DFT results

formula & space group & system & functional & remark & result & lab value \\
\hline
monoclinic Na₂BiFeO₄ & P2/m & - & CAM-B3LYP & - & largest on-site spin moment 4.173 μB & - \\
rhombohedral BaNiTe₂O₈ & R3̄ & spins 120° spiral & LDA+U & - & largest on-site spin moment 1.695 μB; total energy relative to the ferromagnetically initialised calculation 0.016 meV per Ni atom & - \\
rhombohedral RbFeF₆ & R3̄m & spins parallel & r2SCAN meta-GGA & - & largest on-site spin moment 2.466 μB & - \\
rhombohedral Mn₂InTaO₆ & R3 & - & GGA-PBEsol & doubtful: differences from other cells or methods may come from unequal k-meshes, smearings or other settings & largest on-site spin moment 4.104 μB & - \\
tetragonal Li₂MnCl₄ & I4̄ & - & PBEsol+SOC & - & largest on-site spin moment 4.380 μB; maximum on-site orbital magnetic moment (absolute value) 0.003 μB & - \\
cubic MnRh₂Ga & Fm3̄m & spins parallel & r²SCAN-L & - & largest on-site spin moment 3.628 μB & - \\
tetragonal UNI & P4/nmm & - & vdW-DF2 & - & largest on-site spin moment 1.988 μB & - \\
monoclinic vanadium(III) chloride & C2/c & at 2 GPa & r²SCAN+D3(BJ) & - & largest on-site spin moment 1.908 μB & - \\
monoclinic Cs₄IrS₄ & C2/m & +3% uniaxial strain along [100] & HSE06 hybrid DFT & not the ground state & largest on-site spin moment 1.471 μB; E(ε) − E(0) 1.529 meV per atom; applied uniaxial stress (σ > 0 for tension) 0.442 GPa & - \\
tetragonal LaCoNb₂O₇Br & P4/mmm & -0.75% biaxial strain in the (001) plane & HSE06 hybrid DFT & - & largest on-site spin moment 2.697 μB & - \\
tetragonal Ba₇FeBi₂O₂ & I4/mmm & - & TASK & - & largest on-site spin moment 3.556 μB & - \\
CuGeF4 & C2/c & - & r2SCAN meta-GGA & - & largest on-site spin moment 0.760 μB & - \\
tetragonal HgCoC₄N₄Se₄ & I4̄ & +1.6% biaxial strain in the (001) plane, other dimensions held & DFT-LDA & - & largest on-site spin moment 2.377 μB & - \\
tetragonal Ba₂NiF₆ & I4/mmm & - & HSE06 hybrid DFT & - & largest on-site spin moment 1.799 μB & ordered moment 1.9 μB (tetragonal, for Ni, 4.2 K) \\
triclinic Fe₃As₂O₈ & P1̄ & +2% biaxial strain in the (001) plane & HISS & - & largest on-site spin moment 3.569 μB & - \\
tetragonal BaCaMnO₄ & I4mm & on the lattice of BaSrMnO4 & MS-PBEl & - & largest on-site spin moment 2.666 μB & - \\
MnF3 & C2/c & spins up-up-down-down & r2SCAN meta-GGA & - & largest on-site spin moment 3.744 μB; energy relative to the solution from a ferromagnetic initial guess 106.6 meV per Mn atom & MnF3 (monoclinic, C2/c): ordered moment 4 μB (for Mn, 4.2 K) \\
monoclinic manganese metagermanate & C2/c & spins ferromagnetic & B1WC & - & largest on-site spin moment 4.562 μB & MnGeO3 (C2/c): ordered moment 4.29 μB (for Mn, 4 K, neutron powder diffraction) \\
CrAlF6 & R-3 & - & PBEsol+SOC & - & largest on-site spin moment 2.790 μB; maximum on-site orbital magnetic moment (absolute value) 0.039 μB & - \\
orthorhombic Mn₂HfTeO₈ & Cmmm & - & HSE12s & - & largest on-site spin moment 3.585 μB & - \\
orthorhombic CaCoF₅ & Immm & - & r2SCAN meta-GGA & - & largest on-site spin moment 3.219 μB & - \\
EuC2 & C2/c & - & HSE06 hybrid DFT & - & largest on-site spin moment 6.867 μB & - \\
orthorhombic ZnNiO₂ & Pmmm & - & PBEsol+U & - & largest on-site spin moment 1.742 μB & - \\
Sr2FeNbO6 & Fm-3m & - & HLE17 & - & largest on-site spin moment 4.038 μB & - \\